- A15 SnV₃: r2SCAN0 theoretical band gap 0.57 eV; vs measured: band gap 0 eV (A15, a metal, no gap)
- chalcopyrite copper gallium sulfide: HSEsol (remark: of the electrons alone, at long wavelengths) refractive index 2.55, Δn 0.00313; vs measured: refractive index 2.67 (chalcopyrite), size of the birefringence 0.0057 (ne < no)
- tetragonal neodymium vanadate: B3LYP (remark: 4f levels left out) theoretical smallest direct band-gap energy E_g,dir 4.81 eV; vs measured: band gap 3.72 eV (optical absorption)
- Sc₂CdS₄ thiospinel, at the r2SCAN geometry: HSE06 theoretical smallest direct band-gap energy E_g,dir 1.97 eV; vs measured: band gap 2.3 eV (spinel)